Calculations on zincblende CrN with r²SCAN yield a bulk modulus of 222 GPa. Measurements on CrN (Pnma) find a bulk modulus of 243 GPa (zero-pressure modulus from compression).
Calculations on triclinic Be$_4$Si$_2$BPN$_8$ (P1) with AFQMC on the volume (with the RPA's size correction and r2SCAN's curve) yield a volume by AFQMC of 7.84 Å³ per atom and a bulk modulus by AFQMC of 251 GPa.
Calculations on RhVS4 (P2/c) with r2SCAN+rVV10 yield a formation energy of -0.76 eV per atom.
Calculations on cristobalite-type BAsO$_4$ with diffusion Monte Carlo on cohesion (with LDA's fixed nodes, against r2SCAN+rVV10) yield a correction by diffusion Monte Carlo to the cohesive energy of -0.06 eV per atom.
Calculations on orthorhombic Mg$_2$HgCdTe$_4$ (Pmn2$_1$) with HSE06, with r2SCAN's spin-orbit correction yield a calculated band gap in the cell of 1.68 eV.
Calculations on tetragonal Pd$_3$Hg$_4$ (P4/mmm) with r2SCAN+rVV10 yield a formation energy of -0.19 eV per atom.
With r²SCAN, we obtain for cubic Nb$_3$CrFe$_2$C (Fd-3m) a largest atomic moment of 2.56 μB, a magnetisation of 0.50 T, a size of the spin polarisation at Fermi level of 59 % and a lead of parallel spins over the best other order of 50 meV per magnetic atom.
With r²SCAN, we obtain for monoclinic CaSn(CO$_3$)$_2$ (P2$_1$) a calculated band gap of 4.40 eV.
With r2SCAN+rVV10, we obtain for Tl2WO6 (Pbcn) a volume of 12.9 Å³ per atom.
With r²SCAN, we obtain for triclinic ScMo$_2$N$_3$ (P1) (spin-restricted) a volume of 11.1 Å³ per atom.
With r2SCAN+rVV10, we obtain for orthorhombic Fe$_2$Ga$_2$Te$_5$ (Pmmn) a volume of 28.7 Å³ per atom.
With r²SCAN, we obtain for monoclinic In$_2$AlN$_2$ (P2$_1$/c) a density of 5.82 g/cm³, an energy above competing phases of 56 meV/atom, a cohesive energy of 4.23 eV/atom and a states at Fermi level of 0.09 per eV per atom.
With r²SCAN, we obtain for the (02-21) surface of rhombohedral V$_{12}$Cu$_3$Ga$_5$N$_4$ (R3) a surface energy of 2.50 J/m².
With r²SCAN, we obtain for orthorhombic CoSc$_2$VN$_4$ (Pmn2$_1$) a volume of 10.0 Å³ per atom.
With r²SCAN, we obtain for monoclinic FeSbTe (P2$_1$/c) a volume of 20.5 Å³ per atom.
With r²SCAN, we obtain for orthorhombic ScTi$_3$N$_5$ (Cmc2$_1$) a volume of 10.5 Å³ per atom.